{"compound": "YSH", "space_group": "P-6m2", "system": "+1.6% biaxial strain in the (11-20) plane", "method": "r2SCAN meta-GGA", "volume [Å³/atom]": 16}
{"compound": "Co4NiPtGa6", "space_group": "I4/mmm", "system": "at 5 GPa", "method": "PET-OMat-S (machine-learned potential)", "volume [Å³/atom]": 12}
{"compound": "monoclinic ordered HfS1.5Te0.5", "space_group": "Pm, No. 6", "method": "HSE06+D3(BJ)", "volume [Å³/atom]": 23}
{"compound": "BaCaIr2Ge6", "space_group": "Amm2", "system": "at 9 GPa", "method": "r2SCAN+SOC", "volume [Å³/atom]": 19}
{"compound": "orthorhombic HfTaGa", "space_group": "Ima2, No. 46", "method": "r2SCAN+D3(BJ)-ATM+SOC", "volume [Å³/atom]": 18}
{"compound": "monoclinic La2YFe3Si6", "space_group": "C2/m, No. 12", "method": "r2SCAN meta-GGA", "volume [Å³/atom]": 17}
{"compound": "monoclinic GeAsSe", "space_group": "C2/m, No. 12", "method": "rVV10", "volume [Å³/atom]": 26, "lab value": "GeAsSe (Pnna): volume = 24.94 Å³/atom (diffraction)"}
{"compound": "orthorhombic IrB", "space_group": "Pnma, No. 62", "method": "HSE06 hybrid DFT", "volume [Å³/atom]": 11}
{"compound": "trigonal ordered Ga0.5Al2.5N2P", "space_group": "P3m1, No. 156", "system": "at 1.5 GPa", "method": "PET-OMAD-S (machine-learned potential)", "volume [Å³/atom]": 13}
{"compound": "orthorhombic ZrS", "space_group": "Cmcm, No. 63", "method": "GGA-PBEsol", "volume [Å³/atom]": 17, "lab value": "ZrS (P4/nmm): volume = 19.88 Å³/atom (diffraction)"}
{"compound": "hexagonal ZrGa2", "space_group": "P6/mmm, No. 191", "method": "SOGGA", "volume [Å³/atom]": 17, "lab value": "ZrGa2 (Cmmm): volume = 17.69 Å³/atom (diffraction)"}
{"compound": "monoclinic PdCu2", "space_group": "C2/m, No. 12", "method": "optPBE-vdW", "volume [Å³/atom]": 13}
{"compound": "MgTe", "space_group": "Fm-3m", "method": "r2SCAN meta-GGA", "volume [Å³/atom]": 26, "lab value": "MgTe (P63mc): volume = 32.42 Å³/atom (diffraction)"}
{"compound": "hexagonal HfS", "space_group": "P6_3/mmc, No. 194", "method": "SOGGA11", "volume [Å³/atom]": 17}
{"compound": "rhombohedral CsOsF6", "space_group": "R-3m, No. 166", "method": "GGA-PBEsol", "volume [Å³/atom]": 19}
{"compound": "rhombohedral CaTiO3", "space_group": "R-3, No. 148", "method": "GGA-PBEsol", "volume [Å³/atom]": 12, "lab value": "CaTiO3 (Pnma): volume = 11.18 Å³/atom (298 K, diffraction)"}
{"compound": "cubic MnRuNiAl", "space_group": "F-43m, No. 216", "system": "+1.5% uniaxial strain along [001]", "method": "SCAN+rVV10", "volume [Å³/atom]": 12}
{"compound": "MgSc2HfN4", "space_group": "P2/m", "method": "r2SCAN meta-GGA", "volume [Å³/atom]": 11}
{"compound": "tetragonal Hf3ScTi4As4", "space_group": "I4mm, No. 107", "method": "r2SCAN+SOC", "volume [Å³/atom]": 17}
{"compound": "TiV4W", "space_group": "F-43m", "method": "DFT-LDA", "volume [Å³/atom]": 14}
{"compound": "orthorhombic Ag4Zn2Ge", "space_group": "Cmmm, No. 65", "method": "HSE06 hybrid DFT", "volume [Å³/atom]": 18}
{"compound": "rhombohedral Cu5Pd", "space_group": "R32, No. 155", "method": "GGA-PBEsol", "volume [Å³/atom]": 12}
{"compound": "tetragonal Sc3BC3", "space_group": "P4/mmm, No. 123", "method": "r2SCAN meta-GGA", "volume [Å³/atom]": 12}
{"compound": "antifluorite Na2Se", "method": "GGA-PBEsol", "volume [Å³/atom]": 26, "lab value": "volume = 26.31 Å³/atom (diffraction)"}
{"compound": "LiO", "space_group": "P42/mnm", "system": "at 20 GPa", "method": "HSE06 hybrid DFT", "volume [Å³/atom]": 7, "lab value": "LiO (P63/mmc) at ambient pressure: volume = 8.37 Å³/atom (diffraction)"}
{"compound": "ilmenite-type CaSnO3", "system": "-3% uniaxial strain along [11-20]", "method": "r2SCAN meta-GGA", "volume [Å³/atom]": 13, "lab value": "unstrained CaSnO3 (R-3): volume = 13.29 Å³/atom (diffraction)"}
{"compound": "tetragonal ordered Sn0.5Ge0.5As", "space_group": "I-42d, No. 122", "method": "HISS", "remark": "doubtful: it relaxed to a cell whose proportions differ from the given one's by over 8%", "volume [Å³/atom]": 25}
{"compound": "orthorhombic Rb2PdSe2", "space_group": "Immm, No. 71", "method": "GGA-PBEsol", "volume [Å³/atom]": 29}
{"compound": "trigonal Ge4Si3C", "space_group": "P3m1, No. 156", "method": "PET-OMAD-S (machine-learned potential)", "volume [Å³/atom]": 19}
{"compound": "monoclinic RuSe2", "space_group": "C2/m, No. 12", "method": "HSE06+D3(BJ)", "volume [Å³/atom]": 18, "lab value": "RuSe2 (Pa-3): volume = 17.41 Å³/atom (diffraction)"}
{"compound": "trigonal PbSi4C4Sn", "space_group": "P3m1, No. 156", "method": "DFT-LDA", "volume [Å³/atom]": 14}
{"compound": "monoclinic ordered Na0.2K0.4Rb0.4F", "space_group": "C2/m, No. 12", "method": "PET-MAD-S 1.6+D3(BJ) (machine-learned potential)", "volume [Å³/atom]": 18}